Computed values

We ran PBEsol+U on VTe (Cmcm) ((001) in-plane biaxial strain of +2%, no out-of-plane cell relaxation) and found that its largest spin moment on one atom is 2.488 μB.

When Ba2ScFeO6 (P4/mmm) (moments aligned in the same direction) is calculated with r²SCAN, the largest spin moment on one atom is 2.733 μB.

When BiFeO3 (P4mm) is calculated with B3PW91, the largest spin moment on one atom is 4.026 μB. As measured, BiFeO3 (perovskite, R3c) has an ordered moment of 3.7 μB (for Fe, neutron diffraction).

When EuOBr (P4/nmm) (+1.6% uniaxial strain along [001]) is calculated with MGGAC, the largest spin moment on one atom is 5.906 μB.

When MnGeO2 (Cmc21) ((010) in-plane biaxial strain of +2%, no out-of-plane cell relaxation) is calculated with LDA+U, the largest spin moment on one atom is 4.599 μB.

When CaFeSb2O6 (R3) (on the lattice of CaFeBi2O6) is calculated with DFT-LDA, the largest spin moment on one atom is 3.552 μB.

We ran HSEsol on C4H10Br2CuN10 (P-1) and found that its largest spin moment on one atom is 0.640 μB.

We ran DFT-LDA on MnTiCl6 (R-3) (+1.12% [11-20]/[0001] shear strain) and found that its largest spin moment on one atom is 4.219 μB, its energy relative to the unstrained cell is 0.274 meV/atom and its shear stress is 0.381 GPa.

When CrGaB2O6 (R-3) (+2.25% uniaxial deformation along [0001], cell otherwise fixed) is calculated with GGA-PBEsol, the largest spin moment on one atom is 2.816 μB, the magnetocrystalline anisotropy (positive for an easy axis) is -0.009 meV/atom, the magnetocrystalline anisotropy per volume (positive for an easy axis) is -0.168 MJ/m³, the orbital moment of the most magnetic element is -0.032 μB, the energy relative to the unstrained cell is 3.192 meV/atom and the uniaxial stress, positive in tension is 5.691 GPa.

We ran LDA (VWN)+U on a sheet of CrOCl (in-plane uniaxial ε = +1%, ⊥ shortest lattice translation) and found that its largest spin moment on one atom is 2.699 μB.

When GeTiSe3 (R-3) is calculated with rev-vdW-DF2 (remark: doubtful), the largest spin moment on one atom is 0.000 μB.

When trirutile Ta2VO6 (ε_biax = +2% in the (100) plane) is calculated with mBEEF (remark: not the ground state), the largest spin moment on one atom is 2.546 μB, the energy relative to the unstrained cell is 8.502 meV/atom and the mean in-plane stress, positive in tension is 5.851 GPa.

We ran WC on Mg2MnN3 (P-1) and found that its largest spin moment on one atom is 0.938 μB.

When SO4 (C2/c) is calculated with DFT-LDA, the largest spin moment on one atom is 0.323 μB.

We ran TPSSh on Mg4MnCd3S4Te4 (Cm) (+4.5% uniaxial strain along [010], other dimensions held) and found that its largest spin moment on one atom is 4.466 μB.

When C20H12N4NiS8 (P-1) (external pressure of 2 GPa) is calculated with HISS, the largest spin moment on one atom is 0.186 μB.

When InFeGaF6 (C2) (moments aligned in the same direction) is calculated with HSE, the largest spin moment on one atom is 3.493 μB.

We ran GGA-PBEsol on Sr3NiN2O (P4/mmm) ((001) in-plane biaxial strain of +1.5%, no out-of-plane cell relaxation) and found that its largest spin moment on one atom is 0.936 μB, its energy relative to the unstrained cell is 4.182 meV/atom and its mean in-plane stress, positive in tension is 2.581 GPa.

We ran HSE on MnCo2InN (P4/mmm) (uniaxial strain ∥ [001]: +1.6%) and found that its largest spin moment on one atom is 3.673 μB.

We ran AK13 on K2BaIrO4 (I-4m2) (ε_biax = +1% in the (001) plane) and found that its largest spin moment on one atom is 1.748 μB.

When Ba2LaRuO6 (R-3) is calculated with GGA-PBEsol, the largest spin moment on one atom is 1.948 μB. In the lab, Ba2LaRuO6 (P-1) shows an ordered moment of 1.96 μB (powder, for Ru, neutron diffraction).

When Au2Ni2TeO6 (C2/m) is calculated with HSE (remark: not the ground state), the largest spin moment on one atom is 1.720 μB.

We ran PBEsol+U on Ba3Fe3Si2TaO14 (P321) (spins parallel) and found that its largest spin moment on one atom is 3.709 μB.

We ran MGGAC on K2AgMnBr6 (C2/m) (in the ferromagnetic phase) and found that its largest spin moment on one atom is 4.210 μB.